crystal	symmetry	system	observed	theory	remark	result
rhombohedral Ni3 O6 S1	No. 146	-	-	DFT (PBE)	not the ground state	lattice parameter a 4.951 angstrom; cell parameter along the c axis 13.45 angstrom
tetragonal As1 B2 Sb1	No. 115	germanium substitutional on antimony, 1 in every 8 substituted	-	DFT (PBE)	-	lattice parameter a 3.545 angstrom; cell parameter along the c axis 5.045 angstrom; average distance from the dopant site to its 4 nearest neighbors 2.112 angstrom; relative change in volume per atom -1.784 %
monoclinic Pd2 S1 Se1 Te2	No. 6	iodine substitutional on selenium, 1 in every 4 substituted	-	DFT (PBE)	-	lattice parameter a 5.086 angstrom; lattice constant b 3.927 angstrom; cell parameter along the c axis 6.793 angstrom; average distance from the dopant site to its 3 nearest neighbors 2.787 angstrom; relative change in volume per atom 3.368 %
CsCl-type nickel monoaluminide	-	-	a = 2.88 Å (B2, kappa-iii precipitate in cast nickel-aluminium bronze), density 5.86 g/cm³	DFT (PBEsol)	-	lattice parameter a 2.862 angstrom; theoretical density 6.069 g/cc; mean nearest-neighbour (NN) spacing 2.479 angstrom; average distance between Ni and its 8 nearest neighbours 2.479 angstrom
AuLi3	Fm-3m	-	a = 6.302 Å (Fe3Al type (D0_3))	DFT (PBE)	-	lattice parameter a 6.319 angstrom
trigonal C6 Si5 Ta1	No. 156	boron substitutional on carbon (site 3 of 6), 1 in every 24 substituted	-	DFT (PBE)	-	lattice parameter a 3.147 angstrom; cell parameter along the c axis 15.74 angstrom; average distance from the dopant site to its 4 nearest neighbors 1.941 angstrom; relative change in volume per atom 0.924 %
trigonal Hf2 Se5 Te1 Zr1	No. 156	-	-	PBE+D3(BJ)	-	lattice parameter a 3.740 angstrom; cell parameter along the c axis 18.51 angstrom
gallium germanium telluride	-	two-dimensional crystal	-	DFT (PBE)	-	lattice parameter a 4.116 angstrom; separation of the outermost nuclei along the surface normal 8.307 angstrom
monoclinic Cu2 H2 O1 S1	No. 6	(001) biaxial strain ε∥ = +0.8%, ordered-cell indexing	-	DFT (PBE)	-	lattice parameter a 4.328 angstrom; lattice constant b 3.790 angstrom; cell parameter along the c axis 4.354 angstrom
InAlN2	P3m1	-	-	DFT (PBE)	-	lattice parameter a 3.344 angstrom; cell parameter along the c axis 10.96 angstrom
InGa3N4	P3m1	Cd substituting for Ga (site 1 of 3), 1 in 12	-	DFT (PBEsol)	-	lattice parameter a 3.283 angstrom; cell parameter along the c axis 10.82 angstrom; average distance from the dopant site to its 4 nearest neighbors 2.170 angstrom; relative change in volume per atom 2.160 %
rhombohedral thallium bismuth sulfide	No. 166	-	a = 4.104, c = 21.872 Å (295 K, diffraction)	DFT (PBEsol)	-	lattice parameter a 4.085 angstrom; cell parameter along the c axis 21.70 angstrom